CaV2O6 (C2/m): theory against experiment

Highest zone-center phonon (calculated without LO-TO splitting)
- expt.: 958 cm⁻¹ (powder, Raman spectroscopy)
- calculated, r²SCANh: 1027 cm⁻¹
- calculated, r2SCAN meta-GGA: 1001 cm⁻¹
- calculated, r²SCAN+U: 1001 cm⁻¹
- calculated, DFT (PBEsol): 994.9 cm⁻¹
- calculated, r²SCAN+rVV10: 993 cm⁻¹
- calculated, DFT (PBE): 982.5 cm⁻¹

Formation energy
- expt.: -2330 kJ/mol, or -2.683 eV/atom (formation enthalpy, 298 K)
- expt.: -2329.3 kJ/mol, or -2.6824 eV/atom (formation enthalpy, single crystal, 298 K)
- calculated, BEEF-vdW: -2.646 eV/atom
- calculated, vdW-DF2: -2.975 eV/atom
- calculated, AM05: -2.747 eV/atom
- calculated, rev-vdW-DF2: -2.749 eV/atom
- calculated, DFT (PBEsol): -2.662 eV/atom
- calculated, HSE06 hybrid DFT: -2.702 eV/atom
- calculated, vdW-DF3-opt2: -2.779 eV/atom
- calculated, optPBE-vdW: -2.838 eV/atom
- calculated, r2SCAN meta-GGA: -2.817 eV/atom
- calculated, DFT (PBE): -2.641 eV/atom
- calculated, SCAN: -2.851 eV/atom
- calculated, DFT-LDA: -2.882 eV/atom
- calculated, PBE+D3: -2.6 eV/atom
- calculated, r²SCAN+U: -2.692 eV/atom

Static dielectric constant
- expt.: 10.2 (ceramic, microwave frequency)
- calculated, HSEsol: 9.73
- calculated, HSE06+D3: 10.7
- calculated, PBE+D3: 12.6
- calculated, r²SCAN+rVV10: 11.8
- calculated, r²SCAN+D3: 11.6
- calculated, r2SCAN meta-GGA: 11.3
- calculated, r²SCAN+D4: 11.2
- calculated, r²SCAN+U: 11.1
- calculated, DFT (PBE): 11.61
- calculated, DFT (PBEsol): 11.08
- calculated, r²SCANh: 10.7
- calculated, r²SCAN0: 9.91
- calculated, DFT-LDA: 11.8

Bulk modulus
- expt.: 49.1 GPa (powder, high-pressure synchrotron X-ray diffraction)
- calculated, HSE06 hybrid DFT: 40 GPa
- calculated, r²SCAN+U: 34 GPa
- calculated, r2SCAN meta-GGA: 34 GPa
- calculated, r²SCAN+rVV10: 37 GPa
- calculated, DFT (PBEsol): 28.14 GPa